Simulation summary

Formula	Symmetry	Case	experiment	Method	Volume [Å³ per atom]
cubic BiAuCa	-	-	volume = 26.80 Å³/atom (diffraction)	r2SCAN+D3(BJ)	27
orthorhombic CaCl2	Pnnm	-	volume = 28.09 Å³/atom (diffraction)	DFT (PBEsol)	27
YP	Fm-3m	-	volume = 22.57 Å³/atom (diffraction)	DFT (PBEsol)	22
zinc-blende ZnSe	F-43m	-	volume = 22.76 Å³/atom (diffraction)	DFT (PBEsol)	22
rock salt titanium mononitride	-	-	volume = 9.51 Å³/atom (diffraction)	DFT (PBEsol)	9
rhombohedral germanium triphosphide (GeP3)	#166	-	volume = 17.81 Å³/atom (diffraction)	PET-MAD-S 1.6 (machine-learned potential)	18
layered lithium cobaltate	#166	pressurized to 6 GPa	LiCoO2 (R-3m) at ambient pressure: volume = 8.06 Å³/atom (diffraction)	DFT (PBEsol)	8
MoAu	Pm-3m	-	-	DFT (PBEsol)	16
rhombohedral ordered AlP0.5As0.5	#160	-	-	PET-OMAD-S (machine-learned potential)	22
NaYSe2	R-3m	-	-	DFT (PBEsol)	25
Au	Fm-3m	-	volume = 16.96 Å³/atom (diffraction)	PET-OMAD-S (machine-learned potential)	17
PtRu3	P-6m2	-	-	DFT (PBEsol)	14